Computed values

tetragonal Sr$_2$TiRuO$_6$ (P4/mmm), substitutional nitrogen on the oxygen site ($\mathrm{N_{O}}$) (next to 2 Ru), 8.33% N / DFT-PBEsol / lattice parameter along the a axis: 5.546 Å / lattice parameter c: 3.849 Å / ⟨d$_{NN}$⟩ (dopant site, 2-fold coordination): 1.769 Å / per-atom volume change ΔV/V$_0$: 0.278 %
Bi3SbSeTe5 (Cm) / r2SCAN+rVV10 / lattice parameter along the a axis: 20.86 Å / unit-cell edge length b: 4.327 Å / lattice parameter c: 7.486 Å / crystallographic density D$_x$: 7.260 g/cm3 / ⟨d$_{NN}$⟩: 2.986 Å / β (conventional cell): 97.28 °
tetragonal Ni$_2$AlO$_4$ (I4$_1$/amd), substitutional chromium on the nickel site ($\mathrm{Cr_{Ni}}$), 1 in 8 / DFT-PBE (remark: not the ground state) / lattice parameter along the a axis: 5.763 Å / lattice parameter c: 8.256 Å / ⟨d$_{NN}$⟩ (dopant site, 6-fold coordination): 1.977 Å / per-atom volume change ΔV/V$_0$: 0.506 %
CuAl2-type CrSb$_2$ (I4/mcm) / DFT-PBE / lattice parameter along the a axis: 6.535 Å / lattice parameter c: 5.761 Å / crystallographic density D$_x$: 7.978 g/cm3 / ⟨d$_{NN}$⟩: 2.849 Å / shortest interatomic distance: 2.849 Å [measured: CrSb2 (loellingite, Pnnm): density 7.24 g/cm³]
W2MoSi6 (Immm), Ge substituting for Si (next to 1 Mo, 5 Si and 4 W), 1 in 18 / DFT-PBE / lattice parameter along the a axis: 3.231 Å / unit-cell edge length b: 7.885 Å / lattice parameter c: 9.693 Å / ⟨d$_{NN}$⟩ (dopant site, 10-fold coordination): 2.657 Å / per-atom volume change ΔV/V$_0$: 0.711 %
trigonal ScIn$_2$Al$_3$N$_6$ (P3m1), substitutional zinc on the indium site ($\mathrm{Zn_{In}}$) (site 1 of 2), 1 in 6 / DFT-PBEsol / lattice parameter along the a axis: 3.263 Å / lattice parameter c: 16.27 Å / ⟨d$_{NN}$⟩ (dopant site, 4-fold coordination): 1.979 Å / per-atom volume change ΔV/V$_0$: -1.762 %
GeSb4Te4 (P-3m1), Pb substituting for Sb (6-fold site), 1 in 16 / DFT-PBE / lattice parameter along the a axis: 4.324 Å / lattice parameter c: 17.65 Å / ⟨d$_{NN}$⟩ (dopant site, 6-fold coordination): 3.204 Å / per-atom volume change ΔV/V$_0$: 0.119 %
L12 Ni$_3$Fe (Pm$\bar{3}$m) / DFT-PBE / lattice parameter along the a axis: 3.543 Å [measured: a = 3.54 Å (L1_2)]
tetragonal PbSn$_4$ (I$\bar{4}$m2) / DFT-PBEsol / lattice parameter along the a axis: 4.682 Å / lattice parameter c: 33.08 Å / crystallographic density D$_x$: 6.248 g/cm3 / ⟨d$_{NN}$⟩: 2.856 Å / shortest interatomic distance: 2.844 Å
monoclinic As$_2$S$_3$ (C2/m) / r2SCAN+D3(BJ) / lattice parameter along the a axis: 13.38 Å / unit-cell edge length b: 3.552 Å / lattice parameter c: 9.185 Å
B27 TiSi / DFT (LDA) / lattice parameter along the a axis: 6.410 Å / unit-cell edge length b: 3.596 Å / lattice parameter c: 4.930 Å [measured: a = 6.55, b = 3.64, c = 4.99 Å (published cell of synthetic TiSi, on the paper's own axes)]
trigonal Ti$_3$CN$_2$ (P$\bar{3}$m1), substitutional fluorine on the nitrogen site ($\mathrm{F_{N}}$), 1 in 8 / DFT-PBE / lattice parameter along the a axis: 3.047 Å / lattice parameter c: 7.439 Å / ⟨d$_{NN}$⟩ (dopant site, 6-fold coordination): 2.309 Å / per-atom volume change ΔV/V$_0$: 1.837 %